Calculated properties

Formula & Symmetry & System & Functional & Remark & Result & expt. \\
\hline
rutile GeO$_2$ & - & - & r²SCAN & - & computed E$_g$^dir 1.740 eV & band gap 4.68 eV (rutile, 10 K, optical absorption) \\
monoclinic ordered In$_{0.75}$Al$_{0.25}$As & Cm & - & GGA-PBE & - & atomic volume 28 A^3/atom & - \\
GeS2 & P3221 & - & GGA-PBEsol & - & density 3.365 g cm⁻³; average nearest-neighbor distance 2.234 angstrom; unit-cell edge length a 5.800 angstrom; cell length c 6.949 angstrom; average distance from Ge to its 4 nearest neighbors 2.239 angstrom & GeS2 (orthorhombic, Fdd2): density 2.94 g/cm³ (287 K) \\
trigonal In$_2$Ga$_3$AlAs$_6$ & P3m1 & silicon atom occupying a gallium lattice site (site 3 of 3), dopant: Si, 11.1% & GGA-PBEsol & - & computed HOMO-LUMO energy gap ΔE$_{HL}$ 0.000 eV & - \\
tetragonal ordered Cs$_{0.5}$K$_{0.5}$HF$_2$ & I422 & (1 0 0) slab, film thickness 14.8 Å & HSE06@PBE & doubtful: the cells may differ in a second way, such as a distortion that only some of them made, so their differences needn't come from the stated change & electron affinity χ 0.9 eV & - \\
orthorhombic Cd$_2$SnO$_4$ & Pbam & - & LDA & - & computed energy gap 0.5 eV & - \\
ScZnInO4 & R3m & B substituting for Zn, 1 in 4 & GGA-PBEsol & doubtful & net μ$_{spin}$ per cell 0.123 μ_B; maximum local spin moment 0.028 μ_B & - \\
CdGeSn4S3Se3 & P2/m & - & GGA-PBE & - & atomic volume 26 A^3/atom & - \\
tetragonal Tl$_3$GeF$_7$ & P4/mbm & - & r²SCAN & - & atomic volume 17 A^3/atom & - \\
orthorhombic RhCo$_3$Ni & Imm2 & - & GGA-PBE & - & net magnetic moment μ 1.3 Bohr magnetons per atom & - \\
hexagonal ordered In$_{0.5}$Ga$_{0.5}$S & P6$_3$mc & cobalt atom occupying an indium lattice site, 1/8 substitution & PBE+D3(BJ) & - & unit-cell edge length a 3.715 angstrom; cell length c 15.59 angstrom; average distance from the dopant site to its 4 nearest neighbors 2.261 angstrom; volumetric strain based on volume per atom -2.044 % & - \\
rock-salt AlN & - & (0 0 1) slab, film thickness 4.0 Å & PBEsol+D3 & doubtful: it includes the strain energy of another functional's geometry & specific surface energy 1.9 J/m^2 & - \\
RuCuAl4 & I422 & Co substituting for Ru, 1 in 4 & PET-OMat-S (machine-learned potential) & - & substitution energy 0.3 eV & - \\
hexagonal La$_2$CuSi$_3$ & P$\bar{6}$m2 & - & GGA-PBEsol & - & mean density of states in a window of roughly ±0.4 eV centred on E$_F$ 0.521 states/eV per atom & - \\
monoclinic PbCdTeSO$_6$ & Pm & - & GGA-PBEsol & - & electron effective mass 1.03 m0 & - \\
cubic ordered Na$_{0.75}$Li$_{0.25}$H & Pm$\bar{3}$m & - & PET-OMAD-S (machine-learned potential) & - & Voigt–Reuss–Hill shear modulus 18.80 GPa; Young's modulus E in the Hill approximation 44.56 GPa; maximum zone-centre phonon frequency ω$_{max}$ of the modelled cell 897.0 cm^-1 & - \\